Y-Ni-Zn compound YNiZn₁₁ [P1̄], neutral Ni on the Zn site (NiZn) (next to 1 Ni, 2 Y and 9 Zn), 26-atom cell, from the pure elements by hybrid DFT (HSE06) (remark: doubtful: it includes the strain energy of another functional's geometry) → E_f -0.1 eV
SnSi₁₀C [Pm], neutral C vacancy (VC), 48-atom cell by DFT (PBEsol) (remark: doubtful) → total magnetic moment per cell 0.245 μB, maximum atom-resolved spin moment 0.025 μB
InAlSbAs [P3m1], (11-20) surface, 13.0 Å film by DFT (PBEsol) → surface energy per unit area 0.5 J/m²
Ir4Rh [I4/m] by optB88-vdW → calculated Eg 0.0 eV
ordered SrAg₂In₁.₅Al₀.₅ [P4̄m2], neutral In vacancy (VIn) (4-fold site), 30-atom cell by optB88-vdW → N(E) within ~0.4 eV of EF 0.515 states/eV per atom
La-Ni-Ga compound La₂Ni₂Ga [C2/c], (010) facet, 11.0 Å film by DFT (PBEsol) → surface energy per unit area 1.2 J/m²
calcium titanium nitride (CaTiN₂) [Pmmn], P on the N site (PN) (6-fold site), 1 in 16 by BLYP (remark: doubtful: it includes the strain energy of another functional's geometry) → substitutional energy 1.5 eV
MnPS₃ (manganese phosphorus trisulfide) [C2/m] by DFT (LDA) → maximum atom-resolved spin moment 4.084 μB; vs lab value: ordered moment = 4.43 μB (for Mn, by neutron diffraction)
Ca3Ir2B [C2/c] by PET-OMat-S (machine-learned potential) → E_f -0.4 eV atom⁻¹
sodium silver indium telluride (NaAgIn₂Te₄) [I4̄2m], Hg on the In site (HgIn), 1 in 8 by r2SCAN+SOC (remark: doubtful: it includes the strain energy of another functional's geometry) → substitutional energy 1.2 eV
Ag₂SrGeS₄ [Pmn2₁], (010) facet, 13.0 Å film by DFT (PBEsol) → ionization energy 5.7 eV
Cd3Hg2Se2S3 [Imm2] by hybrid DFT (HSE06) → volume 27 Å³ per atom
TaIr [I41/amd], (101) surface, 10.6 Å film by r2SCAN+rVV10 → surface energy per unit area 3.6 J/m²
W-Ni compound WNi₂ [Immm], neutral Ni vacancy (VNi), 27-atom cell, Ni-rich by r2SCAN+rVV10 → E_f 2.4 eV
ruthenium iridium oxide (Ru₂IrO₆) [P3̄m1], (101̄0) facet, 11.9 Å film by DFT (PBEsol) → N(E) within ~0.2 eV of EF 0.435 states/eV per atom
RhZn7 [Fm-3m], Ir substituting for Rh, 1 in 4 by DFT (LDA) → N(E) within ~0.4 eV of EF 0.333 states/eV per atom
ordered In₀.₂₅Ga₀.₅Al₀.₂₅P [I4̄], Se on the P site (SeP), 1 in 16 by DFT (LDA) (remark: doubtful: it includes the strain energy of another functional's geometry) → substitutional energy 0.6 eV
Fe-Co-Ni compound Fe₂CoNi₃ [Cmmm] by MACE-MPA-0 (machine-learned potential) → lowest q = 0 optical phonon frequency ν_opt (minus sign if imaginary) 153.2 cm-1
BaHBrCl [Pm] by hybrid DFT (HSE06) (remark: doubtful: it includes the strain energy of another functional's geometry) → ΔE_mix vs. P2/m BaHBr₂ and P2/m BaHCl₂ 12.18 meV per atom
Ti6PtAu [Pm-3], Zn substituting for Au, 1 in 4 by DFT (r2SCAN) → substitutional energy 1.1 eV
CuZnAg₄La₈Mg₂ [P2/m] by DFT (r2SCAN) → Zn–neighbour distance averaged over the 8 closest atoms 3.246 Å, Cu–neighbour distance averaged over the 8 closest atoms 3.143 Å
ThSiSe [I4/mmm], Sb on the Si site (SbSi), 1 in 10 by DFT (r2SCAN) → N(E) within ~0.4 eV of EF 0.202 states/eV per atom
Cr-Ru-Al compound CrRu₅Al₄ [P4/mmm] by PBEsol+DMFT → largest persistent d-electron local moment in the paramagnet 0.953 μB, largest instantaneous d-shell moment m_inst 2.224 μB, QP mass enhancement 1.427
double perovskite OsYBa₂O₆, (110) facet, 5.9 Å film by DFT (PBEsol) (remark: not the ground state) → surface energy per unit area 1.4 J/m²